CaGaN (space group P4/nmm), -0.8% (001) biaxial strain by PBEsol → mean atomic volume 15.4 Å³ per atom; vs experiment: unstrained CaGaN (P4/nmm): volume = 16.05 Å³/atom (diffraction)
A15 Ta₃Si (space group Pm3̄n) by LAK → mean atomic volume 17.2 Å³ per atom
In₂Ga₂P₃Sb (space group Cm) by PBE → mean atomic volume 25.6 Å³ per atom
RbNaH₂ (space group P4/mmm) by PET-OMAD-S (machine-learned potential) → mean atomic volume 20.9 Å³ per atom
Al₄P₂AsSb (space group P4̄2m) by LDA → mean atomic volume 22.5 Å³ per atom
Sc₅YN₆ (space group C2/m), +2% strain applied along the [100] axis by PET-OMat-S (machine-learned potential) → mean atomic volume 12.2 Å³ per atom
PbZnSSe (space group Pmm2) by PET-OMAD-S (machine-learned potential) → mean atomic volume 25.0 Å³ per atom
W₂Ta₂Se₇Te (space group P3m1) by rev-vdW-DF2 → mean atomic volume 21.9 Å³ per atom
InGaNAs (space group I212121) by PBE → mean atomic volume 19.4 Å³ per atom
CdZn₄S₅ (space group R3m), +1.5% strain applied along the [0001] axis by Stillinger-Weber (force field) → mean atomic volume 20.8 Å³ per atom
CdHgZn₂S₄ (space group P3m1), +2% (0001) biaxial strain by r2SCAN → mean atomic volume 23.1 Å³ per atom
InGaN₂ (space group P3m1), -1% (0001) biaxial strain by PBEsol → mean atomic volume 13.2 Å³ per atom
Cd6Se5Te (space group Cm), -1.6% biaxial strain in the (100) plane by PET-MAD-S 1.6 (machine-learned potential) → mean atomic volume 29.4 Å³ per atom
PbPtF6 (space group R-3m) by PBE → mean atomic volume 14.4 Å³ per atom
Li₂AgP (space group P6₃/mmc), P = 4.5 GPa by PBE → mean atomic volume 14.6 Å³ per atom
gamma-MoC (space group P6̄m2) by PBE → mean atomic volume 10.4 Å³ per atom
ScTaSb₂Cl₂ (space group P2/m), P = 4 GPa by PBE+D3(BJ) → mean atomic volume 21.2 Å³ per atom
Ga₅P₄Sb (space group I4̄m2) by PBEsol → mean atomic volume 21.6 Å³ per atom
NaCl-type CdTe by LDA → mean atomic volume 26.6 Å³ per atom; vs experiment: CdTe (F-43m): volume = 34.01 Å³/atom (diffraction)
Ca₃La₃Sn₂ (space group Pmmm) by PET-OMat-S (machine-learned potential) → mean atomic volume 32.4 Å³ per atom
SiO2 (space group I-4) by PBE+D3(BJ) → mean atomic volume 15.0 Å³ per atom; vs experiment: SiO2 (P3121): volume = 12.58 Å³/atom (diffraction)
α-TiO, -1% (001) biaxial strain by PET-MAD-S 1.6 (machine-learned potential) → mean atomic volume 10.5 Å³ per atom; vs experiment: unstrained TiO (C2/m): volume = 10.80 Å³/atom (diffraction)
Sn₂PtS₆ (space group P3̄m1) by PBE+D3(BJ) → mean atomic volume 20.8 Å³ per atom
KLaSn₂O₆ (space group P4/mmm) by MACE-MPA-0+D3(BJ) (machine-learned potential) → mean atomic volume 13.6 Å³ per atom
NaLiMn2Se4 (space group Pm) by MACE-MPA-0 (machine-learned potential) → mean atomic volume 24.0 Å³ per atom
Cd₅ZnS₆ (space group P3m1), -0.5% (0001) biaxial strain by PBE → mean atomic volume 25.3 Å³ per atom
face-centered cubic Pd, P = 7.5 GPa by PET-MAD-S 1.6 (machine-learned potential) → mean atomic volume 14.3 Å³ per atom; vs experiment: Pd (Fm-3m) at ambient pressure: volume = 14.71 Å³/atom (diffraction)
AgGaO₂ (space group I4̄2d) by r2SCAN → mean atomic volume 13.6 Å³ per atom; vs experiment: AgGaO2 (Pna21): volume = 13.59 Å³/atom (293 K, diffraction)
Ge₃Si₅ (space group P3m1), -1.5% (0001) biaxial strain by GFN1-xTB (tight binding) → mean atomic volume 22.4 Å³ per atom
SbAuS₃ (space group C2/c) by r2SCAN → mean atomic volume 23.0 Å³ per atom
Ga₂PAs (space group Cmm2), -3% strain applied along the [100] axis by PBEsol → mean atomic volume 21.0 Å³ per atom
GaAl3S6 (space group R3), -0.8% biaxial strain in the (0001) plane by PET-OMat-S (machine-learned potential) → mean atomic volume 17.6 Å³ per atom